Computed values

LiNbO3-type ZnSnO3
functional: DFT (PBEsol)
density: 6.811 g cm⁻³
average distance from each atom to its closest neighbor: 2.009 Å
lattice parameter along the a axis: 5.287 Å
lattice constant c: 14.03 Å
mean Sn–neighbor distance (3 nearest neighbors): 2.052 Å
measured: a = 5.262, c = 14.003 Å (powder)

Ge1 Pt3 Si2 Ti3 (P-62m)
functional: DFT (PBEsol)
density: 10.60 g cm⁻³
average distance from each atom to its closest neighbor: 2.493 Å
lattice parameter along the a axis: 6.400 Å
lattice constant c: 3.789 Å
mean Pt–neighbor distance (12 nearest neighbors): 2.780 Å

F6 Hf1 Rb2 (P-3m1)
functional: DFT (PBE)
density: 4.654 g cm⁻³
average distance from each atom to its closest neighbor: 2.226 Å
lattice parameter along the a axis: 6.220 Å
lattice constant c: 4.935 Å
mean Rb–neighbor distance (12 nearest neighbors): 3.134 Å
measured: a = 6.14, c = 4.82 Å (hexagonal, powder, X-ray diffraction card)

Hf3ZrSeS3Te4 (Cm)
functional: PBE+D3(BJ)
density: 7.041 g cm⁻³
average distance from each atom to its closest neighbor: 2.658 Å
lattice parameter along the a axis: 26.19 Å
length of lattice vector b: 3.731 Å
lattice constant c: 6.494 Å
conventional unit cell angle β: 102.7 deg